crystal; space group; case; theory; remark; result; experiment
Ga2AlN3; No. 156; +1.5% biaxial strain in (0001), no Poisson relaxation; HSE06@PBE; -; computed E_g 3.50 eV; Ga2AlN3 (alloy, P63mc): band gap = 4.09 eV (film, photoluminescence peak)
Mo3SnS8; -; isolated sheet; vdW-DF-C09; doubtful; vacuum work function 5.81 eV; -
Y2SrTiO6; No. 155; -; r²SCAN; -; conduction-band effective mass 1.17 mₑ; -
ordered In0.5Ga0.5Se; -; isolated sheet; GGA-PBEsol; -; "lattice parameter a 3.862 Å; average nearest-neighbor distance ⟨d_NN⟩ 2.554 Å; thickness d from the bottommost to the topmost atom 5.093 Å"; -
Zn3GaAlO6; No. 160; uniaxially strained by +1.5% along [0001]; SevenNet-0 (machine-learned potential); -; atomic volume 11.3 Å3/atom; -
Ag2Li2PF; No. 99; at a pressure of 10 GPa; LDA; -; "lattice parameter a 3.436 Å; unit cell dimension c 6.200 Å; density 6.344 g/cm³; average nearest-neighbor distance ⟨d_NN⟩ 2.118 Å; mean Li-site bond distance (CN = 12) 2.473 Å"; -
cubic zinc monoselenide; -; (001) biaxial strain, ε = +2.4%; rev-vdW-DF2; -; conduction-band effective mass 0.08 mₑ; unstrained ZnSe (F-43m): electron mass = 0.16 m_e (zone-centre band edge, estimated for 0 K)
SrCuTiO4; No. 107; -; GGA-PBE; -; "lattice parameter a 3.742 Å; unit cell dimension c 12.02 Å; density 5.188 g/cm³; average nearest-neighbor distance ⟨d_NN⟩ 2.030 Å"; -
AgAl2Au; No. 65; -; PET-OMat-S (machine-learned potential); -; enthalpy of formation -0.08 eV/atom; -
ordered Sc0.5Ga0.5N; No. 156; -; GGA-PBEsol; -; low-frequency dielectric constant 12.9; -
Ni3PdGeSi3; No. 6; -; PET-OMat-S (machine-learned potential); -; enthalpy of formation -0.42 eV/atom; -
BaPbSn2O6; No. 123; -; GLLB-SC; -; computed minimum direct energy gap 3.888 eV; -